Simulation summary

[r2SCAN+rVV10] ZrSnF6 (No. 13): volume = 13.4 Å³/atom [experiment: volume = 13.83 Å³/atom (295 K, diffraction)]
[r²SCAN] Na2Sr3Pd (No. 65): volume = 42.1 Å³/atom
[r²SCAN] LaRhTeO6 (No. 163): volume = 13.7 Å³/atom
[r²SCAN] ScIn(BO3)2 (No. 148): volume = 10.2 Å³/atom